* InN$_7$Sc$_4$Y$_2$ [Imm2, orthorhombic]: HISS calculated maximum gap around the Fermi energy 1.979 eV, calculated highest occupied to lowest unoccupied eigenvalue gap 1.979 eV
* InGaAlAs3 [C2]: HSE06 hybrid DFT calculated maximum gap around the Fermi energy 1.371 eV, calculated highest occupied to lowest unoccupied eigenvalue gap 1.371 eV
* BeS$_2$Zn [P$\bar{4}$m2, tetragonal]: DD-PBE0 calculated maximum gap around the Fermi energy 4.417 eV, calculated highest occupied to lowest unoccupied eigenvalue gap 4.417 eV
* Ba$_3$OS$_2$ [P$\bar{3}$m1, trigonal]: AM05 calculated maximum gap around the Fermi energy 2.127 eV, calculated highest occupied to lowest unoccupied eigenvalue gap 2.127 eV
* SrB2F8 [C2/m], Zn incorporated on the B sublattice, 1 out of 8: DD-r2SCANH calculated maximum gap around the Fermi energy 8.728 eV, net spin magnetisation per cell 1 Bohr magnetons, maximum local spin moment 0.380 Bohr magnetons
* BLaO$_5$Si stillwellite [P3$_1$, trigonal], neutral missing O atom (VO) (site 1 of 5), 24 atoms per supercell: HISS calculated maximum gap around the Fermi energy 5.975 eV, calculated highest occupied to lowest unoccupied eigenvalue gap 5.975 eV
* ordered Hg$_{0.2}$Zn$_{0.8}$S [I$\bar{4}$, tetragonal], neutral H at an interstitial site ($\mathrm{H_{i}}$), 30 atoms per supercell: r2SCAN+D4 calculated maximum gap around the Fermi energy 1.490 eV, calculated highest occupied to lowest unoccupied eigenvalue gap 0.021 eV
* dugganite-type Mn$_3$O$_{14}$P$_2$Pb$_3$Te, Si on the P site (SiP), 1/4 substitution: r2SCAN+rVV10 (remark: not the ground state) calculated maximum gap around the Fermi energy 1.170 eV, calculated highest occupied to lowest unoccupied eigenvalue gap 1.170 eV
* monoclinic lanthanum vanadate, Rh on the vanadium site ($\mathrm{Rh_{V}}$), 1/4 substitution: GW (G₀W₀@r2SCAN) calculated maximum gap around the Fermi energy 2.881 eV, calculated highest occupied to lowest unoccupied eigenvalue gap 2.881 eV [experiment: undoped LaVO4 (monoclinic monazite, P21/c): band gap = 3.5 eV (powder)]
* lead zirconate [P2$_1$/c, monoclinic]: r2SCAN+rVV10 calculated maximum gap around the Fermi energy 3.376 eV, calculated highest occupied to lowest unoccupied eigenvalue gap 3.376 eV
* cubic barium stannate [Pm$\bar{3}$m, cubic], Ag on the Sn site (AgSn), 1/7 substitution: DD-RSH-CAM (remark: doubtful) calculated maximum gap around the Fermi energy 1.193 eV [experiment: undoped BaSnO3 (perovskite, Pm-3m): band gap = 3.1 eV]
* fergusonite lutetium tantalate [C2/c, monoclinic]: revPBE0 calculated maximum gap around the Fermi energy 6.569 eV, calculated highest occupied to lowest unoccupied eigenvalue gap 6.569 eV
* α-germanium selenide [Pnma, orthorhombic]: RS-DDH calculated maximum gap around the Fermi energy 1.248 eV, calculated highest occupied to lowest unoccupied eigenvalue gap 1.248 eV [experiment: band gap = 1.0 eV (single crystal, optical absorption)]
* stannite-type copper cadmium tin selenide, Si on the Sn site (SiSn), dopant: Si, 20%: PBEsol0 (remark: doubtful: differences from other cells or methods may come from unequal k-meshes, smearings or other settings) calculated maximum gap around the Fermi energy 1.435 eV, calculated highest occupied to lowest unoccupied eigenvalue gap 1.435 eV [experiment: undoped Cu2CdSnSe4 (stannite, I-42m): band gap = 0.94 eV (direct)]
* Br$_6$CuZr [C2, monoclinic], neutral missing Br atom (VBr) (next to 1 Cu), 32 atoms per supercell: HISS (remark: doubtful) calculated maximum gap around the Fermi energy 1.713 eV, calculated highest occupied to lowest unoccupied eigenvalue gap 1.713 eV
* MgPb2Sn3Te6 [C2/m], Bi substituting for Sn (site 2 of 2), 16.7% Bi: HSE06 hybrid DFT calculated maximum gap around the Fermi energy 0.660 eV, calculated highest occupied to lowest unoccupied eigenvalue gap 0.000 eV
* Ca2SnO4 [Pbam], V substituting for Sn, 1 in 4: HSE06+SOC calculated maximum gap around the Fermi energy 3.711 eV, calculated highest occupied to lowest unoccupied eigenvalue gap 3.711 eV, net spin magnetisation per cell 1 Bohr magnetons, maximum local spin moment 1.003 Bohr magnetons, maximum absolute site-resolved orbital moment m$_{orb}$ 0.031 Bohr magnetons [experiment: undoped Ca2SnO4 (Pbam): band gap = 5.05 eV]
* O$_6$ScY$_3$ [R$\bar{3}$, rhombohedral], Sb on the Sc site (SbSc) (site 1 of 2), 1/4 substitution: HSE06 hybrid DFT calculated maximum gap around the Fermi energy 3.629 eV, calculated highest occupied to lowest unoccupied eigenvalue gap 3.629 eV
* Al$_5$CdGa$_5$O$_{16}$ [Cm, monoclinic]: HISS calculated maximum gap around the Fermi energy 5.389 eV, calculated highest occupied to lowest unoccupied eigenvalue gap 5.389 eV
* CsZnAs [C2/m], Si substituting for As, 1 in 12: HSE06 hybrid DFT (remark: doubtful: a missing or small moment may come from starting with too little spin, or none) calculated maximum gap around the Fermi energy 1.331 eV, net spin magnetisation per cell 0.000 Bohr magnetons, maximum local spin moment 0.000 Bohr magnetons
* LiLa2ReO6 [P21/c], neutral Li-on-La antisite, 40-atom cell: HSE06 hybrid DFT calculated maximum gap around the Fermi energy 1.631 eV, calculated highest occupied to lowest unoccupied eigenvalue gap 1.103 eV, net spin magnetisation per cell 6 Bohr magnetons, maximum local spin moment 1.050 Bohr magnetons
* CaPb$_2$SrTe$_4$ [P2/m, monoclinic], neutral missing Te atom (VTe) (next to 1 Ca, 3 Pb and 2 Sr), 32 atoms per supercell: DFT (PBEsol) calculated maximum gap around the Fermi energy 0.916 eV, calculated highest occupied to lowest unoccupied eigenvalue gap 0.916 eV
* ordered In$_{0.375}$Ga$_{0.625}$P [Amm2, orthorhombic]: HSE06 hybrid DFT calculated maximum gap around the Fermi energy 1.974 eV, calculated highest occupied to lowest unoccupied eigenvalue gap 1.974 eV
* Cs$_3$H$_5$Zn [I4/mcm, tetragonal]: B3LYP calculated maximum gap around the Fermi energy 4.344 eV, calculated highest occupied to lowest unoccupied eigenvalue gap 4.344 eV